cubic K₂SiF₆, +3% uniaxial strain along [111]
functional: r2SCAN
strain energy per atom: 1.244 meV atom⁻¹
axial stress under uniaxial loading (tensile positive): 0.923 GPa

AlInGa₂O₆ (space group P3̄m1)
functional: PBEsol
orientationally averaged effective hole mass (harmonic average): 1.636 m_e

CdBr₂, ultrathin sheet
functional: PBEsol
average nearest-neighbor distance: 2.768 angstrom
geometric thickness (center to center of the outermost atoms): 3.111 angstrom
lattice parameter a: 3.965 angstrom
mean distance d_avg of the 3 nearest atoms from the Br site: 2.768 angstrom

Li2BiSbO6 (space group R3), -1.6% biaxial strain in the (0001) plane
functional: PET-OMAD-S (machine-learned potential)
volume per atom: 11.7 Å^3/atom

FeTe (space group P4/nmm), on the lattice of FeSe
functional: rev-vdW-DF2
bare c-axis plasma frequency ω_p,c: 4.362 eV
orientationally averaged ρλ figure of merit: 15.15 10⁻¹⁶ Ω m²
in-plane ρ_0 × λ (⊥ c): 14.86 10⁻¹⁶ Ω m²
ρ_0 × λ (∥ c): 15.76 10⁻¹⁶ Ω m²

ordered Mg₀.₅Zn₀.₅O (space group Cm), +4.5% shear strain between [100] and [010]
functional: r2SCAN
strain energy per atom: 3.379 meV atom⁻¹
τ: 2.088 GPa

Ni4Si3Ge (space group Pm), -0.75% biaxial strain in the (010) plane
functional: PBEsol
calculated band gap: 0.00 eV

Fe3Pt2Ni3 (space group P4mm), -4.5% uniaxial strain along [110], other dimensions held
functional: MACE-MPA-0 (machine-learned potential)
strain energy per atom: 31.40 meV atom⁻¹
axial stress under uniaxial loading (tensile positive): -19.18 GPa

Cd5S4Te (space group R3m), +0.75% uniaxial strain along [0001]
functional: PBEsol
volume per atom: 26.6 Å^3/atom

Lu₃ZrN₄ (space group Pm3̄m)
functional: r2SCAN
remark: doubtful
electronic density of states near the Fermi level (within about 0.2 eV): 0.126 states/eV per atom

rocksalt SrTe (space group Fm3̄m)
functional: PBE0@PBE
calculated E_g^dir: 4.025 eV
measured: smallest direct gap = 3.6 eV (optical spectroscopy)

In₂GaAlO₆ (space group P6̄m2), +2% biaxial strain in the (0001) plane, other dimensions held
functional: PBE
average nearest-neighbor distance: 2.006 angstrom
minimum first-shell coordination distance d_min of Ga: 1.959 angstrom
maximum distance from Ga to its first-shell neighbors: 2.010 angstrom

ordered In₀.₆₂₅Sc₀.₃₇₅N (space group Cmm2), +1.5% biaxial strain in the (010) plane
functional: PBEsol
calculated band gap: 0.77 eV

Mn₄Zn₃Pd (space group Im3̄m)
functional: MACE-MPA-0 (machine-learned potential)
E_f: -0.02 eV atom⁻¹

Na₂CuF₄ (space group P2₁/c)
functional: r2SCAN
net magnetization: 0.14 μB per atom

Al₅NAs₄ (space group R3m)
functional: PBEsol
E_f: -0.39 eV atom⁻¹

ordered Cd₀.₈Zn₀.₂Se (space group Imm2)
functional: PET-MAD-S 1.6 (machine-learned potential)
wavenumber of the lowest-lying optical phonon at the Brillouin zone centre (negative if imaginary): 35.66 1/cm

Y₂Sc₂InN₅ (space group R3m), -4.5% biaxial strain in the (11-20) plane
functional: AM05
orientationally averaged effective hole mass (harmonic average): 0.731 m_e
strain energy per atom: 68.49 meV atom⁻¹
mean in-plane stress (negative in compression): -20.23 GPa

MnZnSe₂ (space group C2/m), +1% biaxial strain in the (001) plane
functional: PBEsol
net magnetization: 0.00 μB per atom

fluorite-type CoSi₂
functional: PBEsol
C44: 93.74 GPa
measured: C44 = 84 GPa (single crystal, 298 K, ultrasonic)

W₂MoN₃ (space group R32), R32 order with 58% unlike pairs
functional: LDA
calculated band gap: 0.00 eV

ordered Sn₀.₅Ge₀.₅ (space group P6₃mc), -0.8% uniaxial strain along [11-20]
functional: PBE
calculated band gap: 0.00 eV

MnNi (space group Amm2), +3% uniaxial strain along [010]
functional: MEAM (force field)
strain energy per atom: 5.074 meV atom⁻¹
axial stress under uniaxial loading (tensile positive): 4.335 GPa

YGe2SbTe5 (space group P3m1), +2.4% uniaxial strain along [0001]
functional: HSE06@PBE
calculated band gap: 0.86 eV